First-principles data

- orthorhombic Zn₂OCl₂ (Fddd): PBEsol E_f -1.2 eV atom⁻¹
- cubic NaSrTiBiO₆ (F4̄3m): rMS-RPBEl E_f -1.9 eV atom⁻¹
- orthorhombic AgPbI₃ (Cmcm): HSE06@PBE theoretical minimum vertical band gap 2.742 eV
- tetragonal Ca₂In (I4/mmm): r2SCAN mean atomic volume 33 Å³/atom [experimental value: Ca2In (Pnma): volume 32.53 Å³/atom (diffraction)]
- CoPt2Cu2 (P-3m1): MACE-MPA-0 (machine-learned potential) E_f -0.1 eV atom⁻¹
- rhombohedral Pt₃Mn₄ (R3): r2SCAN (remark: not the ground state) DOS within ~0.2 eV of E_F 0.585 states/eV per atom, spin polarization ratio near the Fermi energy -41.72 %, Voigt–Reuss–Hill shear modulus 55.10 GPa, aggregate Young's modulus Y (VRH) 146.1 GPa, C11 237.0 GPa, C12 101.0 GPa
- monoclinic NbW₂S₆ (Cm), lattice fixed to that of NbW₂Se₆: rVV10 DOS within ~0.2 eV of E_F 0.293 states/eV per atom
- Ti6NbAl5 (Cmmm), +0.8% biaxial strain in the (010) plane: PBEsol mean atomic volume 16 Å³/atom